DFT results

PBEsol gives HfC12 (Fm-3m) (on the lattice of HfB12) an optical reflectance for 589 nm light of 67.25 %, a refractive index n (λ = 589 nm) of 2.823, a 589 nm extinction coefficient of 4.457, a refractive index n (λ = 193 nm) of 1.674 and a 193 nm extinction coefficient of 2.099. HSE06 predicts that L12 CoNi3 (Pm-3m) has a maximum local spin moment of 2.144 μB. In the lab, CoNi3 (alloy, Fm-3m) shows an ordered moment of 1.9 μB (for Co, neutron diffuse scattering). r2SCAN predicts that V2TiC2 (R-3m) has a mass density of 5.445 g/cm3, a mean nearest-neighbor separation of 2.039 Å, a unit-cell parameter a of 2.960 Å, a lattice parameter c of 20.95 Å and an avg. NN distance at the Ti site (6 neighbors) of 2.162 Å. PBEsol gives NbCoNiAl (F-43m) (-1.5% biaxial strain in the (001) plane) a magnetization M of 0.19 Bohr magnetons per atom. PBEsol gives BaRbTeF (P4/nmm) a volume per atom of 31.3 A^3/atom. HSE06 predicts that Ag3Na2KO6 (C2/m) has a computed VBM–CBM gap of 1.91 eV. PBEsol predicts that Sc4GaC2Bi (P-6m2) (same cell size and shape as Sc4GaC2Sb) has a bulk modulus B of 107 GPa. HSE06 gives dicobalt boride (I4/mcm) (under 2.5 GPa pressure) a N(E) within ~0.2 eV of E_F of 0.197 states/eV per atom, a spin polarisation of the electronic states near the Fermi level of -23.14 % and a maximum local spin moment of 1.651 μB. In experiments on Co2B (I4/mcm) at ambient pressure, the ordered moment is 0.764 μB (for Co, saturation magnetization). HSE06 gives BeCdSSe (R3m) an enthalpy of formation of -0.76 eV/atom. HSE06 predicts that rock-salt thallous chloride (Fm-3m) (+1% isotropic strain within the (110) plane) has a computed VBM–CBM gap of 3.32 eV. Experimentally, unstrained TlCl (cubic, Pm-3m) has a band gap of 3.2 eV. DD-RSH-CAM predicts that C4H20B4Cl2N2O6 (P-1) (+2.4% [010] uniaxial strain) has a computed VBM–CBM gap of 8.28 eV. PBEsol+SOC gives CrAg5 (C2/m) a magnetization M of 0.00 Bohr magnetons per atom.